DFT results

[r2SCAN+U] NiPd(BO3)2 (R-3, #148): density = 5.22 g/cm³, energy above competing phases = -20 meV/atom
[r2SCAN+U] Ca2V5O14 (P1, #1): formation energy = -2.61 eV per atom
[r2SCAN, harmonic] OsIr3Al4 (Im-3m, #229): lowest optical phonon at Γ (negative if imaginary) by r2SCAN = 132 cm⁻¹, highest phonon at Γ without the LO shift by r2SCAN = 356 cm⁻¹, lowest phonon among the waves that double the cell (negative if imaginary) by r2SCAN = 101 cm⁻¹, most imaginary phonon (negative, or 0 if there is none) by r2SCAN = 0 cm⁻¹, top of the phonon spectrum by r2SCAN = 454 cm⁻¹, mean phonon frequency by r2SCAN = 237 cm⁻¹
[r2SCAN] π-ErBO3: volume = 10.6 Å³ per atom; vs lab value: volume 10.79 Å³/atom (293 K, diffraction)